Experiment gives Ge2Hg3K2S8 (C2) a volume of 25.76 Å³/atom (293 K, diffraction). With DFT (PBEsol), we obtain for beta-Ge2Hg3K2S8 a cell volume per atom of 25.8 Å3/atom. With PBE+D3(BJ), we obtain for Cl2InN2V in Cm, monoclinic (-3% biaxial strain in the (100) plane) a cell volume per atom of 18.0 Å3/atom. Calculations on GeO8SiZr2 in P-4m2, tetragonal (+3% biaxial strain in the (100) plane) with PET-OMat-S (machine-learned potential) yield a cell volume per atom of 25.4 Å3/atom. Calculations on MgScAlO4 in R3m (at 2 GPa) with DFT (PBEsol) yield a cell volume per atom of 10.6 Å3/atom. Calculations on WMoO6 in P4/n with DFT (PBEsol) yield a cell volume per atom of 13.4 Å3/atom. With PW91, we obtain for AsF2KPb2 in P-6m2, hexagonal (at 2 GPa) a cell volume per atom of 23.0 Å3/atom. Calculations on GeSi2Ti2Zr in Cmmm, orthorhombic (at 15 GPa) with DFT (PBE) yield a cell volume per atom of 14.7 Å3/atom. With SevenNet-0 (machine-learned potential), we obtain for Si3Sn in R3m, rhombohedral (+4.5% biaxial strain in the (0001) plane) a cell volume per atom of 24.8 Å3/atom. Calculations on I2SSb2Se in P21/m, monoclinic (-0.8% uniaxial strain along [001]) with PBE+D3(BJ) yield a cell volume per atom of 29.7 Å3/atom. Calculations on GeSi3 in R3m, rhombohedral (at 2 GPa) with Tersoff (force field) yield a cell volume per atom of 20.2 Å3/atom. Calculations on Au2O3Cl in R-3m with SevenNet-0 (machine-learned potential) yield a cell volume per atom of 16.1 Å3/atom. As measured, unstrained Bi2Se3 (R-3m) has a volume of 28.38 Å³/atom (diffraction). Calculations on rhombohedral dibismuth triselenide in R-3m, rhombohedral (+2% biaxial strain in the (0001) plane) with DFT-LDA yield a cell volume per atom of 27.5 Å3/atom.